Calculations on In2 S3 (R-3c) (-3% biaxial strain in the (11-20) plane, other dimensions held) with r2SCANh yield a theoretical electronic band gap of 2.11 eV. Measurements on unstrained In2 S3 (beta, tetragonal, I41/amd) find a band gap of 2.0 eV (single crystal, optical absorption).
Calculations on Ac1 Ag1 O1 Se1 (P4/nmm) with CAM-B3LYP yield a theoretical electronic band gap of 4.55 eV.
Calculations on Li2SrCaSb2 (P-3m1) with r²SCAN yield a formation energy of -1.12 eV/atom.
With GGA-PBEsol, we obtain for Cu5 Pt1 (P2/m) a mean atomic volume of 12.0 Å³/atom.
With GGA-PBEsol, we obtain for Ag1 Ni1 Ti2 (P4/mmm) (on the lattice of Sc2NiAg) a free-carrier plasma energy in the c direction of 3.457 eV, a bulk resistivity × MFP, directional mean of 8.956 10⁻¹⁶ Ω m², a bulk resistivity × MFP, basal plane of 7.884 10⁻¹⁶ Ω m² and a ρλ along the c-axis of 12.30 10⁻¹⁶ Ω m².
With PET-OMAD-S (machine-learned potential), we obtain for ordered GeS<sub>0.2</sub>Se<sub>0.6</sub>Te<sub>0.2</sub> (R3m) (-0.5% biaxial strain in the (0001) plane) a wavenumber of the lowest-lying optical phonon at the Brillouin zone centre (negative if imaginary) of 43.74 1/cm.
With PET-OMat-S (machine-learned potential), we obtain for SnGe3S2Se2 (R3m) (-1.5% biaxial strain in the (0001) plane) an energy relative to the unstrained structure of 1.845 meV atom⁻¹ and an avg. in-plane stress (+ = tension) of -0.804 GPa.
With LDA (VWN), we obtain for Pd (Fm-3m) (+1.2% uniaxial strain along [110]) a density of electronic states g(E) within roughly 0.2 eV on either side of the Fermi level of 2.268 states/eV per atom, a mean Fermi velocity ⟨v<sub>F</sub>⟩ of 2.894 10⁵ m/s, an orientationally averaged unscreened plasma frequency of 7.294 eV and a bulk resistivity × MFP, directional mean of 4.109 10⁻¹⁶ Ω m². In the lab, unstrained Pd (Fm-3m) shows a plasma energy of 5.46 eV (Drude fit by eye to infrared optical constants).